Calculated properties

| formula | space group | case | theory | remark | result | lab value |
|---|---|---|---|---|---|---|
| monoclinic antimony(III) sulfide (Sb2S3) | C2/m | sheet, 1L | HSE06@PBE | - | ionization energy 6.5 eV | - |
| tetragonal FeNi2 | I4/mmm | - | GGA-PBE | - | density of states within about 0.2 eV of the Fermi energy 0.824 states/eV per atom; average v_F 3.626 10⁵ m/s; spin polarization around the Fermi energy -58.66 %; G_VRH 86.96 GPa; VRH Young's modulus 226.3 GPa; C11 342.5 GPa | - |
| tungsten silicide (WSi2) | - | (001) film, thickness t ≈ 12 Å | GGA-PBEsol | - | lattice parameter a 3.202 angstrom; average nearest-neighbour interatomic distance 2.563 angstrom; out-of-plane distance between the outermost atoms 10.29 angstrom | - |
| rhombohedral SnZnSeTe (11-20) | R3m | 10.2 Å slab | GGA-PBEsol | - | average nearest-neighbour interatomic distance 2.549 angstrom; vertical distance between the film's topmost and bottommost nuclei 9.648 angstrom; shortest interatomic distance 2.369 angstrom | - |
| tetragonal ZrSi5N8 | I-4 | Bi_Si (site 1 of 2), on 1 of 10 sublattice sites | HSE06 hybrid DFT | doubtful: a missing or small moment may come from starting with too little spin, or none | theoretical maximum bandgap in the neighbourhood of the Fermi energy 2.267 eV; theoretical highest occupied to lowest unoccupied eigenvalue gap 0.000 eV; total magnetic moment per cell 0.000 μB; maximum atom-resolved spin moment 0.000 μB | - |
| NbSiC2 | P3m1 | N substituting for C (next to 3 Si), 1 in 16 | r2SCAN meta-GGA | - | density of states within about 0.4 eV of the Fermi energy 0.283 states/eV per atom | - |
| WC-type niobium mononitride (11-20) | P-6m2 | 7.4 Å slab | GGA-PBE | - | γ_surf 2.8 J/m2 | - |
| BaSr4O5 | Immm | (010) surface, 10.4 Å film | GGA-PBEsol | - | ionization energy 3.5 eV | - |
| tetragonal Hf4TiN5 (110) | I4/mmm | 8.9 Å slab | r2SCAN meta-GGA | doubtful: it includes the strain energy of another functional's geometry | γ_surf 1.6 J/m2 | - |
| trigonal Cu2GaAlO4 (11-20) | P-3m1 | 7.4 Å slab | r2SCAN+D3(BJ)-ATM | - | theoretical E_gap 1.2 eV | bulk CuAl0.5Ga0.5O2 (alloy, R-3m): band gap = 2.84 eV (optical absorption) |
| monoclinic MnRhP4 | P2/m | O_i[0], vs. pure elements, 24 atoms/cell | DFT-LDA | doubtful | E_f 0.7 eV | - |
| tetragonal strontium hafnium oxide | I4/mcm | Sc_Hf, on 1 of 8 sublattice sites | GGA-PBE | doubtful: the moment doesn't fit the electron count, so bands are partly filled on this k-mesh | total magnetic moment per cell 0.763 μB; maximum atom-resolved spin moment 0.062 μB | - |
| monoclinic lead(II) molybdate (PbMoO4) | C2/c | Vac_Pb[0], vs. pure elements, 24 atoms/cell | GGA-PBE | doubtful: it includes the strain energy of another functional's geometry | E_f 5.3 eV | - |
| cubic BeCo | Pm-3m | Al_Be, on 1 of 16 sublattice sites | GGA-PBEsol | doubtful | total magnetic moment per cell 5.424 μB | - |
| Nb2W2S4Te3Se | - | sheet | MACE-MPA-0 (machine-learned potential) | - | enthalpy of mixing from the two-dimensional end members NbWS2Se2 and NbWS2Te2 of the same structure type 1.043 meV/atom | - |
| monoclinic Ge7Si5 | Cm | Ge_i[0], 36-atom simulation cell | GGA-PBE | - | maximum atomic displacement in the host lattice 0.228 angstrom | - |
| YBiSe2 | P4/mmm | - | GGA-PBEsol | - | density of states within about 0.4 eV of the Fermi energy 0.578 states/eV per atom; energy relative to the composition-weighted average of BiSe and YSe in their Fm-3m forms 108.1 meV/atom | - |
| Sb2Se2Te | - | sheet, biaxial strain ε_∥ = -1.6% | LAK | doubtful | CBM depth below vacuum 4.1 eV | - |
| TaWMo | - | (010) film, approximately 14 Å thick, indexed in the ordered unit cell, with Re on the outermost Mo sites | GGA-PBE | - | WF 4.7 eV | - |
| hexagonal Laves phase HfAl2 (10-10) | - | 4.5 Å slab | GGA-PBE | - | average nearest-neighbour interatomic distance 2.714 angstrom; vertical distance between the film's topmost and bottommost nuclei 3.363 angstrom; shortest interatomic distance 2.520 angstrom | - |
| Si6As5P | - | sheet | GGA-PBE | - | enthalpy of mixing from the two-dimensional end members SiP and SiAs of the same structure type 2.552 meV/atom | - |
| monoclinic Cs2HfS3 (010) | P2_1/m | 3.9 Å slab | GGA-PBEsol | - | average nearest-neighbour interatomic distance 2.713 angstrom; vertical distance between the film's topmost and bottommost nuclei 3.629 angstrom; shortest interatomic distance 2.336 angstrom | - |
| CsKTl2F6 | F-43m | - | GGA-PBEsol | doubtful: it includes the strain energy of another functional's geometry | energy relative to the composition-weighted average of CsTlF3 and KTlF3 in their Fm-3m forms 0.132 meV/atom | - |
| orthorhombic LiFe2ZnAs2 (110) | Pmma | 5.8 Å slab | rVV10 | doubtful | WF 4.6 eV | - |
| rhombohedral PbSnI6 | R3 | sheet, 1L | HSE06@PBE | - | theoretical minimum vertical band gap 1.643 eV | - |
| monoclinic PbSi5Ge3C3 | Cm | - | r2SCAN meta-GGA | - | average distance from Ge to its 4 nearest neighbors 2.346 angstrom; average distance from C to its 4 nearest neighbors 2.101 angstrom | - |
| NbOBrI | C2 | sheet, 2 layers | GGA-PBE | - | CBM depth below vacuum 4.8 eV | - |
| rocksalt lithium fluoride | - | - | GGA-PBE | - | lattice parameter a 4.059 angstrom; theoretical density 2.576 g/cc; average nearest-neighbour interatomic distance 2.030 angstrom; average distance from F to its 6 nearest neighbors 2.030 angstrom | a = 4.03 Å (298 K, x-ray diffraction), density = 2.64 g/cm³ (cubic, 298 K) |
| In2Ga3P5 | Imm2 | (100) surface, 8.0 Å film | PBE+D3(BJ) | doubtful: it includes the strain energy of another functional's geometry | γ_surf 0.9 J/m2 | - |
| Be4Se3S | P-43m | Bi substituting for S, 1 in 4 | GGA-PBE | - | lattice parameter a 5.164 angstrom; average distance from the dopant site to its 4 nearest neighbors 2.456 angstrom; relative change in volume per atom 3.494 % | - |
| rocksalt rubidium fluoride (001) | - | 5.7 Å slab | r2SCAN meta-GGA | - | CBM depth below vacuum 0.4 eV | - |
| rhombohedral elemental antimony (0001) | - | 18.4 Å slab | r2SCAN meta-GGA | - | γ_surf 0.2 J/m2 | - |